Calculated properties

calcium lanthanum nickel oxide (CaLa₂NiO₆) (P2₁/c, monoclinic) by DFT (r2SCAN) => volume 12.8 Å³/atom
GaCl2F (P-1) by r²SCAN+rVV10 => volume 20.6 Å³/atom
Mg₈MoSn₇Sb₁₅I (P1, triclinic) by r²SCAN+rVV10 => volume 34.4 Å³/atom
BeSiO3 (Ibam) by DFT (r2SCAN) => volume 10.5 Å³/atom
sodium beryllium nitride (NaBeN) (Cmce, orthorhombic) by r²SCANh => volume 10.7 Å³/atom
Li12BiNb3O16 (R3m) by DFT (r2SCAN) => volume 9.5 Å³/atom
copper oxide (Cu₁₃O₇) (C2/m, monoclinic) by r²SCAN+U+rVV10 => volume 13.0 Å³/atom
NaLaTi2O6 (Cmcm) by DFT (r2SCAN) => volume 11.6 Å³/atom
intermetallic Pt₂Ga (Fm3̄m, cubic) by DFT (r2SCAN) => volume 16.4 Å³/atom; vs measured: Pt2Ga (Pmma): volume 14.74 Å³/atom (diffraction)
h-boron nitride by HSE06+D3 => volume 8.8 Å³/atom; vs measured: volume 9.04 Å³/atom (diffraction)
RaSi (P212121) by DFT (r2SCAN) => volume 34.3 Å³/atom
cesium tin selenide (Cs₂SnSe₃) (C2/m, monoclinic) by DFT (r2SCAN) => volume 41.2 Å³/atom; vs measured: volume 41.20 Å³/atom (diffraction)
H-type lanthanum pyrosilicate by hybrid DFT (HSE06) => volume 13.5 Å³/atom; vs measured: volume 13.17 Å³/atom (diffraction)
AlRuSi₁₄N₃₂ (P1, triclinic) by DFT (r2SCAN) => volume 7.5 Å³/atom
aluminum zirconium tantalum oxide (AlZrTaO₆) (P321, trigonal) by DFT (r2SCAN) => volume 10.8 Å³/atom
Cu3PSe2S2 (P-421m) by DFT (r2SCAN) => volume 18.8 Å³/atom
dicopper oxide (Cu₂O) (C2/m, monoclinic) by r²SCAN+U+rVV10 => volume 12.8 Å³/atom; vs measured: Cu2O (Pn-3m): volume 12.96 Å³/atom (diffraction)
Cr₂Sn₃O₈(P₂O₇)₂ (P1̄, triclinic) by r²SCAN+rVV10 => volume 13.4 Å³/atom
Mg8CdMo15O32 (Cm) by r²SCAN+U => volume 12.1 Å³/atom
CsSi₃P₂ (C2/m, monoclinic) by r²SCAN+rVV10 => volume 23.9 Å³/atom
fischesserite (Ag₃AuSe₂) by r²SCAN+rVV10 => volume 20.5 Å³/atom; vs measured: volume 20.62 Å³/atom (diffraction)
BeAl2SiO6 (P21/c) by r²SCAN+rVV10 => volume 8.5 Å³/atom
intermetallic Co₂GaBi (P4/nmm, tetragonal), ISPIN = 1 by DFT (r2SCAN) => volume 17.4 Å³/atom
barium cobalt silicide (BaCoSi) (P4/nmm, tetragonal) by DFT (r2SCAN) => volume 25.9 Å³/atom
Mg31Pd2Zr15O64 (Pm) by DFT (r2SCAN) => volume 12.9 Å³/atom
magnesium titanium nitride (MgTi₂N₃) (P3̄m1, trigonal) by DFT (r2SCAN) => volume 9.7 Å³/atom
CdZnSi₂P₄ (I4̄, tetragonal) by DFT (r2SCAN) => volume 20.1 Å³/atom
sodium bismuthate(V) (NaBiO₃) (R3c, rhombohedral) by DFT (r2SCAN) => volume 13.2 Å³/atom; vs measured: NaBiO3 (R-3): volume 14.30 Å³/atom (diffraction)
strontium calcium copper nitride (SrCa₃Cu₄N₄) (P4̄m2, tetragonal) by DFT (r2SCAN) => volume 15.7 Å³/atom
potassium hafnium niobium oxide (K₈HfNb₇O₂₄) (R3m, rhombohedral) by DFT (r2SCAN) => volume 13.1 Å³/atom
lanthanum gallium chromium oxide (La₃Ga₂CrO₉) (C2, monoclinic) by DFT (r2SCAN) => volume 11.8 Å³/atom
copper vanadium oxide (CuV₂O₄) (Fd3̄m, cubic) by DFT (r2SCAN) => volume 10.3 Å³/atom